Calculated properties

[PET-OMat-S (machine-learned potential)] La3RhAl3Sn2 [P-62m] (remark: without LO-TO splitting): highest zone-center phonon = 292 cm-1
[LDA] HfSn2O6 [P-31m], under uniaxial strain of -1.2% in the [0001] direction (remark: without LO-TO splitting): highest zone-center phonon = 726 cm-1
[PBEsol] NiSi2 [Fm-3m], +3% uniaxial strain along [110], other dimensions held (remark: without LO-TO splitting): highest zone-center phonon = 323 cm-1
[SevenNet-0 (machine-learned potential)] Co2Sn2Ge [P-3m1] (remark: doubtful: it relaxed to a cell whose proportions differ from the given one's by over 8%; without LO-TO splitting): highest zone-center phonon = 190 cm-1
[MACE-MPA-0 (machine-learned potential)] LaHgHfAs3 [P21/m] (remark: without LO-TO splitting): highest zone-center phonon = 184 cm-1
[BEEF-vdW] AuS2Cl [C2221] (remark: without LO-TO splitting): highest zone-center phonon = 626 cm-1
[r2SCAN] Hf2ZrIr6Pt3 [C2/m], biaxially strained by +1.5% in the (001) plane (remark: without LO-TO splitting): highest zone-center phonon = 212 cm-1
[PBEsol] L12 CoPt3 (remark: without LO-TO splitting): highest zone-center phonon = 205 cm-1
[HSE06+D3(BJ)] TaSnS2Se2 [P3m1] (remark: without LO-TO splitting): highest zone-center phonon = 381 cm-1
[BLYP] CaHgF4 [P4/mmm] (remark: without LO-TO splitting): highest zone-center phonon = 382 cm-1
[HSE06] Cu2HfAs2 [P-3m1] (remark: without LO-TO splitting): highest zone-center phonon = 221 cm-1
[r2SCAN] alpha-PbO2, +2.4% shear deformation between [001] and [100] (remark: without LO-TO splitting): highest zone-center phonon = 624 cm-1 [experiment: unstrained PbO2 (P42/mnm): highest zone-centre phonon = 653 cm⁻¹ (Raman)]
[PBEsol] YCoBN [P4/nmm] (remark: without LO-TO splitting): highest zone-center phonon = 916 cm-1
[optB86b-vdW] Cl [Cmce], P = 8 GPa (remark: without LO-TO splitting): highest zone-center phonon = 447 cm-1 [experiment: Cl (Cmce) at ambient pressure: highest zone-centre phonon = 539 cm⁻¹ (Raman spectroscopy)]
[r2SCAN] GaAl4N2P3 [I-4m2] (remark: without LO-TO splitting): highest zone-center phonon = 618 cm-1
[PET-OMAD-S (machine-learned potential)] NbP [Pnma], with the lattice vectors of WP (remark: without LO-TO splitting): highest zone-center phonon = 448 cm-1 [experiment: unstrained NbP (non-centrosymmetric body-centred tetragonal (NbAs type), I41md): highest zone-centre phonon = 389.2 cm⁻¹ (single crystal, 300 K, polarized micro-Raman)]